Calculated properties

Calculations on orthorhombic magnesium titanium boride (MgTiB4) (Immm) with DFT-PBE yield a theoretical band-gap energy of 0.00 eV.
Calculations on the (110) surface plane of tetragonal lanthanum platinum silicide (LaPt2Si2) (P4/nmm) (6.4 Å thin film) with DFT-PBEsol yield a theoretical band-gap energy of 0.00 eV. When bulk LaPt2Si2 (CaBe2Ge2 type, P4/nmm) is measured, the band gap is 0 eV (a metal, no gap).
Calculations on the (001) surface of TaSi2 (I4/mmm) (16.3 Å film) with BLYP yield a theoretical band-gap energy of 0.00 eV. As measured, bulk TaSi2 (P6222) has a band gap of 0 eV (a metal, no gap).
With HSE06@PBE, we obtain for ZnSiN2 (R-3m) a theoretical band-gap energy of 3.42 eV.
With HSE06@PBE, we obtain for the (110) surface plane of thortveitite-type Mg2As2O7 (10.3 Å thin film) (remark: doubtful: differences from other cells or methods may come from unequal k-meshes, smearings or other settings) a theoretical band-gap energy of 5.08 eV.
With DFT-PBE, we obtain for the (100) surface plane of orthorhombic zirconium nickel silicide (ZrNiSi2) (Pmn2_1) (9.7 Å thin film) a theoretical band-gap energy of 0.00 eV.
With hybrid DFT (HSE06), we obtain for HgZnS2O8 (Pm) a theoretical band-gap energy of 4.07 eV.
Calculations on the (100) surface plane of orthorhombic titanium platinum silicide (TiPtSi2) (Pmn2_1) (8.1 Å thin film) with DFT-PBEsol yield a theoretical band-gap energy of 0.00 eV.
With DFT-PBE, we obtain for a thin (100)-oriented layer of ordered PtGe0.5Si0.5 (t_film ≈ 7 Å, surface ∥ parent {110}_tet, Sn replacing the outermost Ge) a theoretical band-gap energy of 0.00 eV.
With hybrid DFT (HSE06), we obtain for orthorhombic zinc scandium aluminum oxide (ZnScAlO4) (Imma) a theoretical band-gap energy of 5.19 eV.
Calculations on a sheet of BiSb5Se2Te7 (Cm) (1 layer) with DFT (LDA) yield a theoretical band-gap energy of 0.62 eV.
With DFT-PBEsol, we obtain for the (11-20) surface plane of trigonal ordered Sc0.5Ga0.5N (P3m1) (10.1 Å thin film) a theoretical band-gap energy of 1.94 eV.
With PBE0@PBE, we obtain for a 2D sheet of orthorhombic Al1 F1 O1 (Pmmn) (layer count 2) a theoretical band-gap energy of 8.15 eV.
With DFT-PBE, we obtain for tetragonal niobium nitride (NbN) (I4_1md) a theoretical band-gap energy of 0.29 eV. Experiment gives NbN (phase not stated) a band gap of 0 eV (a metal, no gap).
Calculations on the (100) surface of YSc2InN4 (I-4m2) (11.6 Å film) with DFT-PBEsol yield a theoretical band-gap energy of 0.99 eV.
Calculations on the (11-20) surface of RuCo3Ni2 (P3m1) (5.1 Å film) with DFT-PBEsol yield a theoretical band-gap energy of 0.00 eV.
Calculations on rhombohedral ordered In0.5Ga0.5S0.5Se0.5 (R3m) with r2SCAN+D3(BJ) yield a theoretical band-gap energy of 1.30 eV.
With DFT-PBEsol, we obtain for the (11-20) surface of Ga2AlN3 (P3m1) (4.7 Å film) a theoretical band-gap energy of 1.37 eV. Experiment gives Ga2AlN3 (alloy, P63mc) a band gap of 4.09 eV (film, photoluminescence peak).
With HSE06@PBE, we obtain for triclinic As2 Ba2 O8 Pb1 (P1) a theoretical band-gap energy of 5.02 eV.
Calculations on rhombohedral scandium zinc indium oxide (ScZnInO4) (R3m) with hybrid DFT (HSE06) yield a theoretical band-gap energy of 3.50 eV.
Calculations on α-quartz GeO2 (P3_121) with PW91 yield a theoretical band-gap energy of 2.85 eV. Measurements on it find a band gap of 6.6 eV (hexagonal, quartz type).
With r2SCAN+D3(BJ), we obtain for brucite (H2MgO2) a theoretical band-gap energy of 5.23 eV.
With hybrid DFT (HSE06), we obtain for the (11-20) surface of PbCdSSe (R3m) (4.2 Å film) a theoretical band-gap energy of 2.51 eV.
With HSE06@PBE, we obtain for the (11-20) surface plane of rhombohedral Al1 As1 B1 N1 (R3m) (4.9 Å thin film) (remark: doubtful: the step to a band edge, which was taken from another method's bands, may not hold here) a theoretical band-gap energy of 1.18 eV.
With PBE+D3, we obtain for Ba4SrCdO6 (Pmmm) a theoretical band-gap energy of 1.77 eV.
With HSE06@PBE, we obtain for the (0001) surface of ilmenite-type MgGeO3 (R-3) (18.6 Å film) a theoretical band-gap energy of 5.32 eV. In the lab, bulk MgGeO3 (Pbca) shows an optical gap of 5.68 eV (polycrystal, 295 K, diffuse reflectance).
Calculations on the (10-10) surface plane of hexagonal ordered Sn0.5Ge0.5 (P6_3/mmc) (10.1 Å thin film) with DFT (LDA) yield a theoretical band-gap energy of 0.00 eV.
With HSE06@PBE, we obtain for the (10-10) surface plane of hexagonal sodium barium phosphide (NaBaP) (P-62m) (13.6 Å thin film) a theoretical band-gap energy of 1.19 eV.
With DFT (r2SCAN), we obtain for the (001) surface plane of pyrite-type PtBi2 (13.4 Å thin film) a theoretical band-gap energy of 0.00 eV. When bulk PtBi2 (β, Pa-3) is measured, the band gap is 0 eV (a metal, no gap).
With HSE06@PBE, we obtain for rhombohedral Ba1 La1 O6 Ru1 Sr1 (R3) a theoretical band-gap energy of 2.22 eV.
With HSE06@PBE, we obtain for a 2D sheet of orthorhombic gold aluminum selenide (AuAlSe2) (Pmn2_1) (layer count 2) a theoretical band-gap energy of 1.21 eV.
With DFT-PBEsol, we obtain for the (11-20) surface plane of trigonal Cd2 I1 P1 (P3m1) (6.5 Å thin film) a theoretical band-gap energy of 1.54 eV.